formula	space group	theory	average volume per atom [Å³/atom]	observed
Al<sub>3</sub>VO<sub>6</sub>	R-3, no. 148	GGA-PBE	9.1	-
CeLuPaO<sub>6</sub>	Cmcm, no. 63	HSE	12.7	-
Ni<sub>2</sub>O<sub>2</sub>F	P-1, no. 2	r²SCAN	9.7	-
calcite-type iron borate	-	r²SCAN	8.9	volume 8.95 Å³/atom (diffraction)
Ba<sub>3</sub>AgGaGeO<sub>8</sub>	Cm, no. 8	r²SCAN+U	16.0	-
PbGeF<sub>6</sub>	R-3m, no. 166	r²SCANh	12.7	-
K<sub>4</sub>CrAgAs<sub>3</sub>	P2<sub>1</sub>/m, no. 11	r²SCAN	30.9	-
Ba<sub>2</sub>CoPtO<sub>6</sub>	C2, no. 5	r²SCAN+U	14.4	-
CsV<sub>2</sub>P<sub>5</sub>O<sub>16</sub>	Pc, no. 7	r²SCAN+U	14.2	-
potassium hypochromate	C2, no. 5	r²SCAN+U	18.8	-
Rb2BaOsO6	R-3	HSE	17.6	-
terbium chromate(V)	I4<sub>1</sub>/a, no. 88	r²SCAN+U	11.8	TbCrO4 (I41/amd): volume 13.48 Å³/atom (diffraction)
Be2Fe(PO4)2	P-4	r²SCAN+U	11.1	-
sodium manganese dioxide	I4<sub>1</sub>/amd, no. 141	r²SCAN+U+rVV10	10.5	NaMnO2 (C2/m): volume 10.70 Å³/atom (diffraction)
Ba2CoO3	P4/nmm	r²SCAN+U	17.3	-
HgIBr	Cm	r²SCAN+D4	37.4	-